* trigonal BiK3O9Ta2 (P-3m1), +0.75% biaxial strain in the (0001) plane: MACE-MPA-0 (machine-learned potential) min. optical phonon freq. at Γ (imag. as negative) 111.8 cm⁻¹
* tetragonal MoTaWZr (P4mm): PET-OMat-S (machine-learned potential) (remark: without LO-TO splitting) highest-frequency Γ mode without LO–TO splitting 214 cm⁻¹
* t-O2Zr, +2% biaxial strain in the (100) plane: rigid-ion Morse (force field) (remark: doubtful) cell volume per atom 11 Å3/atom [measured: unstrained O2Zr (P42/nmc): volume 11.16 Å³/atom (diffraction)]
* monoclinic FInMoO4 (C2/m), -1.5% uniaxial strain along [001]: DFT-r2SCAN computed minimum direct energy gap 4.509 eV
* HgHfBr6 (R-3): r²SCAN0 computed minimum direct energy gap 3.476 eV
* Pb2Sn2SeTe3 (R3m), +1% biaxial strain in the (0001) plane: PBEsol0 (remark: doubtful: the cells may differ in a second way, such as a distortion that only some of them made, so their differences needn't come from the stated change) computed minimum direct energy gap 0.944 eV
* orthorhombic ordered Sc0.5Al0.5N (Pmc21): PET-MAD-S 1.6 (machine-learned potential) (remark: doubtful: it relaxed to a cell whose proportions differ from the given one's by over 8%) average κL at 300 K 50.64 W/m-K, orientation-averaged phonon thermal conductivity at 300 K for isotopically pure material 50.66 W/m-K
* orthorhombic CoNbPd (Imm2): DFT-r2SCAN D(E) averaged from about 0.4 eV below to about 0.4 eV above EF 0.786 states/eV per atom, highest Γ-point phonon frequency of the simulation cell 237.6 cm⁻¹
* CdHgZn2Se4 (P3m1), +6.75% shear strain between [11-20] and [1-100]: DD-PBE0 computed band gap 0.8 eV
* Sc2Cu3In2 (R-3m): N12 cell volume per atom 18 Å3/atom
* rhombohedral ordered ZnGa1.5Al0.5O4 (R-3m), -3% biaxial strain in the (0001) plane: DFT-PBEsol total (electronic + ionic) dielectric constant 10
* tetragonal ordered Sn0.5Si0.5O2 (I-4), at 5 GPa: DFT-r2SCAN lattice constant a 4.411 Å, unit cell dimension c 8.493 Å, mass per unit volume 4.237 g cm⁻³, average nearest-neighbor distance ⟨dNN⟩ 1.676 Å, shortest center-to-vertex distance in the Sn coordination polyhedron 1.940 Å, maximum first-shell Sn–neighbour separation r_max 1.940 Å
* BaCaS2O8 (R-3): DFT-r2SCAN (remark: without LO-TO splitting) highest-frequency Γ mode without LO–TO splitting 1168 cm⁻¹
* Hg2Cu3S3Te2 (R3m): MACE-MPA-0 (machine-learned potential) compression modulus 49 GPa
* trigonal ordered GaP0.75As0.25 (P3m1), -1% biaxial strain in the (11-20) plane: DFT-r2SCAN (remark: doubtful) total (electronic + ionic) dielectric constant 11
* Y6WO12 (R-3): r²SCAN+rVV10 formation energy from the elements -3.7 eV per atom [measured: formation enthalpy -3.6515 eV/atom]
* Sc3InBN5 (Imm2): r²SCAN+SOC computed band gap 0.7 eV
* rhombohedral GeMgN2 (R3m): r²SCAN50 cell volume per atom 11 Å3/atom
* monoclinic GeMgO8P2 (C2/m), +2% uniaxial strain along [001], other dimensions held: r²SCAN+D3(BJ) energy difference ΔE with respect to the unstrained lattice 1.732 meV per atom, uniaxial stress σ (positive in tension) 2.628 GPa
* hexagonal CuGeLu (P63mc): DFT-HSE06 cell volume per atom 18 Å3/atom
* Na2Pt3Se4 (Fmmm): vdW-DF-cx D(E) averaged from about 0.2 eV below to about 0.2 eV above EF 0.188 states/eV per atom
* rhombohedral Mg3Zr2 (R-3m): DFT (LDA) computed band gap 0.0 eV
* Sn6SiC (P3m1), +0.75% biaxial strain in the (0001) plane: DFT-r2SCAN min. optical phonon freq. at Γ (imag. as negative) 29.16 cm⁻¹
* MgCd2STe2 (Cm): DFT-PBEsol (remark: doubtful) total (electronic + ionic) dielectric constant 10
* monoclinic C4Nb3Ta2W (Pm): mBEEF (remark: doubtful: it includes the strain energy of another functional's geometry) formation energy from the elements -0.5 eV per atom
* rhombohedral AlO3Y (R-3): DD-PBE0 computed minimum direct energy gap 7.319 eV
* AlIn3NP3 (Cm), +1.2% shear strain between [100] and [010]: DFT-r2SCAN average nearest-neighbor distance ⟨dNN⟩ 2.256 Å, shortest center-to-vertex distance in the P coordination polyhedron 2.375 Å, maximum first-shell P–neighbour separation r_max 2.574 Å
* tetragonal PtRuW2 (I4/mmm): SevenNet-l3i5 (machine-learned potential) min. optical phonon freq. at Γ (imag. as negative) 79.38 cm⁻¹
* monoclinic ordered GeBiTe0.5Se2.5 (Cm): r²SCAN+D3(BJ) mass per unit volume 6.192 g cm⁻³, average nearest-neighbor distance ⟨dNN⟩ 2.509 Å, lattice constant a 6.984 Å, length of lattice vector b 11.96 Å, unit cell dimension c 6.972 Å, ∠(a, c) of the conventional cell 91.06 deg
* BiNO2F6 (Cmmm), at 6 GPa: rVV10 (remark: doubtful: it relaxed to a cell whose proportions differ from the given one's by over 8%) min. optical phonon freq. at Γ (imag. as negative) -69.15 cm⁻¹
* cubic BaCsH6Ir (F-43m): PET-OMat-S+D3(BJ) (machine-learned potential) min. optical phonon freq. at Γ (imag. as negative) 75.94 cm⁻¹
* tetragonal Cr2O6Sr3 (I4/mmm): DFT-PBEsol elastic modulus C44 55.64 GPa, maximum local spin moment 2.238 μB, Voigt-Reuss-Hill Poisson ratio ν_VRH 0.257, vL (polycrystal) 6.346 km/s, transverse acoustic velocity vT in polycrystalline form 3.627 km/s, Debye characteristic temperature from elastic data 507.7 K